Calculated properties

CaMn2Sb2 [P-3m1, trigonal], biaxially strained by -0.8% in the (0001) plane by BLYP => largest spin moment on one atom 3.994 μB, energy relative to the unstrained cell 0.921 meV/atom, mean in-plane stress, positive in tension -0.615 GPa [lab value: unstrained CaMn2Sb2 (trigonal CaAl2Si2-type, P-3m1): ordered moment = 2.8 μB (for Mn, neutron diffraction)]